First-principles data

Compound & Symmetry & Theory & Volume [Å³ per atom] & measured \\
\hline
Ca-Y-Pt-Cu compound CaYPtCu & F-43m & r2SCAN & 20.8 & - \\
Yb-Pd-Al compound YbPd2Al3 & P6/mmm & r2SCAN & 17.6 & volume = 17.47 Å³/atom (300 K, diffraction) \\
cesium iron molybdenum oxide (CsFeMo2O8) & P-3m1 & r²SCAN+U & 19.0 & - \\
manganese niobium oxide (Mn4Nb2O9) & Cc & r²SCAN+U & 11.7 & Mn4Nb2O9 (P-3c1): volume = 11.74 Å³/atom (diffraction) \\
TlZn4Sb3O12 & R3 & r2SCAN & 12.7 & - \\
Ti-Ni-Rh compound Ti6Ni5Rh & C2/m & r2SCAN & 13.6 & - \\
copper aluminum oxide (CuAlO2) & I-42d & r2SCAN & 10.9 & CuAlO2 (R-3m): volume = 10.04 Å³/atom (diffraction) \\
calcium cobalt silicide (CaCo3Si7) & R-3c & r2SCAN & 13.2 & - \\
C13H11BrO2S & P-1 & r²SCAN+rVV10 & 10.4 & - \\
Hg9O2F14 & P-3 & r²SCAN+rVV10 & 15.2 & - \\
Sr-Ca-Ir compound Sr2Ca6Ir & Fm-3m & r2SCAN & 41.5 & - \\
BiSc2TeO8 & Cmmm & r2SCAN & 12.6 & - \\
cobalt nickel phosphide (CoNiP) & P4/nmm & r2SCAN & 10.7 & - \\
niobium telluride (Nb9Te8) & P1 & r2SCAN & 24.3 & - \\
Eu3BN3 & P4/mmm & r2SCAN & 15.9 & - \\
CsH2AsO4 & Fdd2 & r2SCAN & 16.0 & volume = 15.72 Å³/atom (diffraction) \\
In2Bi3 & P1 & r²SCAN+rVV10 & 31.4 & - \\
Pd-Pt-Ag compound Pd4Pt2Ag & R-3m & r2SCAN & 15.3 & - \\
Rb3Mg2I2Br5 & I4/mmm & r²SCAN+rVV10 & 33.4 & - \\
Ag-Au-Zn compound Ag3Au3Zn10 & P-62m & r2SCAN & 16.0 & - \\
Mg4AuIn & Pmmm & r2SCAN & 22.2 & - \\
Ca2MgSi2O7 & P-421m & r2SCAN & 12.7 & volume = 12.81 Å³/atom (297 K, diffraction) \\
C16H10Cl4O6Zn & P-1 & r²SCAN+rVV10 & 11.7 & - \\
Zr4SiC2S & P-6m2 & r2SCAN & 15.9 & - \\